We ran GGA-PBE on ordered Hf0.5Ti0.5O2 (P21/m) (at 6 gigapascals) and found that its cell volume per atom is 10.6 A^3/atom.
We ran GFN1-xTB (tight binding) on body-centered cubic titanium and found that its cell volume per atom is 17.7 A^3/atom. Measurements on it find a volume of 17.68 Å³/atom (298 K, diffraction).
We ran GGA-PBE on strontium cadmium phosphide (SrCd2P2) (P-3m1) and found that its cell volume per atom is 24.3 A^3/atom.
When RbHClF (Ima2) is calculated with GGA-PBEsol, the cell volume per atom is 21.3 A^3/atom.
We ran MACE-MPA-0 (machine-learned potential) on ordered Ba0.5Sr0.5TiO3 (Cm) ((001) in-plane biaxial strain of -3%) and found that its cell volume per atom is 12.8 A^3/atom.
We ran GGA-PBE on thallium bismuth ditelluride (R-3m) and found that its cell volume per atom is 36.3 A^3/atom.
We ran PET-OMAD-S (machine-learned potential) on ordered Mo0.5W0.5N (P-6m2) (P-6m2 ordering, 6% unlike pairs) and found that its cell volume per atom is 9.9 A^3/atom.
When AlIn2N2As (Imm2) is calculated with DFT-LDA, the cell volume per atom is 16.8 A^3/atom.
We ran EAM (force field) on WAg3 intermetallic (I4/mmm) (remark: doubtful: it relaxed to a cell whose proportions differ from the given one's by over 8%) and found that its cell volume per atom is 17.2 A^3/atom.
When hafnium titanium niobium nitride (HfTiNbN3) (I4mm) ((110) in-plane biaxial strain of -1.5%) is calculated with PET-OMat-S (machine-learned potential), the cell volume per atom is 10.7 A^3/atom.
When 3R-molybdenum(IV) selenide ((0001) in-plane biaxial strain of +2%) is calculated with GFN1-xTB (tight binding), the cell volume per atom is 20.9 A^3/atom.
When ordered BaZr0.5Ti0.5O3 (Amm2) ((100) in-plane biaxial strain of -2%) is calculated with GGA-PBE, the cell volume per atom is 14.0 A^3/atom.